Task: estimate the PBE result for Ba2 Cl2 K1 P1 (P-6m2).
Answer: volume 35 Å³/atom

Task: estimate the PET-OMAD-S+D3(BJ) (machine-learned potential) result for Ge3 N8 Si3 (Pm) (+0.75% uniaxial strain along [100]).
Answer: volume 11 Å³/atom

Q: What does PBEsol give for Pb4 S5 Sn1 (R-3m)?
A: The volume is 25 Å³/atom.

Q: What does WC give for vanadium(IV) oxide (Fm-3m) (at 6 GPa)?
A: The volume is 9 Å³/atom.
Measurements on VO2 (P21/c) at ambient pressure find a volume of 9.79 Å³/atom (diffraction).

Task: estimate the PBE result for C4 Er4 Ni13 (Cmmm).
Answer: volume 13 Å³/atom
As measured, it has a volume of 12.86 Å³/atom (diffraction).

Task: estimate the PET-MAD-S 1.6 (machine-learned potential) result for Co2 O4 Pd1 Pt1 (P2/m).
Answer: volume 10 Å³/atom

Task: estimate the PBEsol result for tetragonal palladium monosulfide (at 6 GPa).
Answer: volume 16 Å³/atom
Experiment gives PdS (P42/m) at ambient pressure a volume of 17.07 Å³/atom (diffraction).

Q: What does PBE give for Ge3 Si3 Sn2 (Cm) (-0.5% uniaxial strain along [100])?
A: The volume is 25 Å³/atom.

Q: What does PBEsol give for Cd1 F4 Mg1 (Cmmm) (+1.5% biaxial strain in the (010) plane)?
A: The volume is 13 Å³/atom.

Task: estimate the PET-OMAD-S (machine-learned potential) result for Ge7 Sn1 (P3m1) (+3% biaxial strain in the (0001) plane).
Answer: volume 25 Å³/atom

Task: estimate the PBE result for Co1 Ni1 Ru1 Si6 (P3m1) (at 20 GPa).
Answer: volume 13 Å³/atom

Q: What does PET-OMat-S (machine-learned potential) give for Cd5 Se1 Te4 (R3m) (-3.6% biaxial strain in the (0001) plane)?
A: The volume is 33 Å³/atom.

Task: estimate the PBEsol result for Ge1 Si3 Ti2 (C2).
Answer: volume 14 Å³/atom

Q: What does Stillinger-Weber (force field) give for Cd2 S1 Se1 (Pmn21)?
A: The volume is 26 Å³/atom.

Q: What does r2SCAN give for C7 Ge5 (Cm) (-2.25% biaxial strain in the (010) plane)?
A: The volume is 12 Å³/atom.

Task: estimate the PBE result for Ba2 O6 Sn1 Ti1 (Pmm2) (-2% biaxial strain in the (001) plane).
Answer: volume 14 Å³/atom

Task: estimate the PBEsol result for Fe1 Mn1 Ni2 (Imm2) (-1% biaxial strain in the (100) plane).
Answer: volume 11 Å³/atom

Q: What does PBEsol give for F6 Na3 Tl1 (Fm-3m)?
A: The volume is 16 Å³/atom.

Q: What does PBE+D3(BJ) give for Hf1 Pt1 S2 Se2 (C2/m)?
A: The volume is 21 Å³/atom.

Task: estimate the PBE+SOC result for Mg2Pb (Fm-3m) (at 4.5 GPa).
Answer: volume 25 Å³/atom
When Mg2Pb (Fm-3m) at ambient pressure is measured, the volume is 26.62 Å³/atom (diffraction).

Task: estimate the PBE result for PtZnSn8 (C222).
Answer: volume 26 Å³/atom

Task: estimate the vdW-DF2 result for CsNaLi2Cl6 (P4/mmm) (at 4.5 GPa).
Answer: volume 22 Å³/atom

Q: What does PBEsol give for Ge1 Nb2 Si7 W2 (Pm)?
A: The volume is 14 Å³/atom.

Q: What does PET-OMat-S (machine-learned potential) give for L10 AgAu (P4/mmm) (-1% uniaxial strain along [100])?
A: The volume is 18 Å³/atom.